First-principles data

formula; space group; case; method; volume [Å³ per atom]; lab value
NaHF2 (sodium hydrogen difluoride); R-3m; -2.4% [0001] uniaxial strain; PBEsol; 12.1; unstrained NaHF2 (R-3m): volume 11.98 Å³/atom (diffraction)
FeCoPdNi; Pmmm; (100) biaxial strain, ε = +1.5%; CHGNet 0.3.0 (machine-learned potential); 12.3; -
Cs6NiCdO2; P-6m2; -1% biaxial strain in the (10-10) plane; MACE-MPA-0 (machine-learned potential); 48.5; -
AuSn2; I4/mmm; -; RPBE; 25.1; AuSn2 (Pbca): volume 23.88 Å³/atom (diffraction)
MoSSe; P-6m2; -; LDA; 18.2; -
Cs2Sn4Cl5Br5; Cm; -2.4% [100] uniaxial strain; PET-OMAD-S (machine-learned potential); 31.1; -
InGaPAs; P3m1; -; PET-OMAD-S (machine-learned potential); 24.1; -
IrPt3Si4; Pm; (010) biaxial strain, ε = +1.2%; PET-MAD-S 1.6 (machine-learned potential); 15.1; -